Within DFT (PBE), HfVO4 (space group #26) (remark: doubtful: it includes the strain energy of another functional's geometry) is found to have a formation energy from the elements of -2.86 eV per atom.
GaBAs2 (space group #115) was studied in PET-OMAD-S (machine-learned potential), where its elastic modulus C44 equals 69.62 GPa, its Poisson's ratio from the Hill-averaged bulk and shear moduli equals 0.243, its empirical Vickers hardness estimate equals 8.642 GPa, its longitudinal wave speed c_L in a polycrystal equals 5.606 km/s, its S-wave velocity of the polycrystalline material equals 3.264 km/s and its Debye temperature (elastic) equals 412.9 K.
FeMn2As2O9 (space group #108) was studied in DFT (r2SCAN), where its net magnetization equals 1.00 μ_B/atom.
Within DFT (PBE), Li3AlAs2Mo2O14 (space group #2) is found to have an electron band mass of 2.42 m0.
Within DFT (PBEsol), ordered CoGe0.5Si0.5 (space group #31) (remark: doubtful) is found to have a D(E) averaged from about 0.2 eV below to about 0.2 eV above E_F of 0.580 states/eV per atom.
ordered Mg0.5Zn0.5O (space group #156) (+3% biaxial strain in the (0001) plane) was studied in DFT (PBE), where its volume per atom equals 12.9 Å3/atom.
Ni2CuSn (space group #123) (P4/mmm order with 33% unlike pairs) was studied in DFT (PBE), where its volume per atom equals 13.6 Å3/atom. Experimentally, Ni2CuSn (Fm-3m) has a volume of 13.05 Å³/atom (diffraction).
Within MACE-MPA-0 (machine-learned potential), Ir2Hg2O7 (space group Fd-3m) is found to have a formation energy from the elements of -0.76 eV per atom.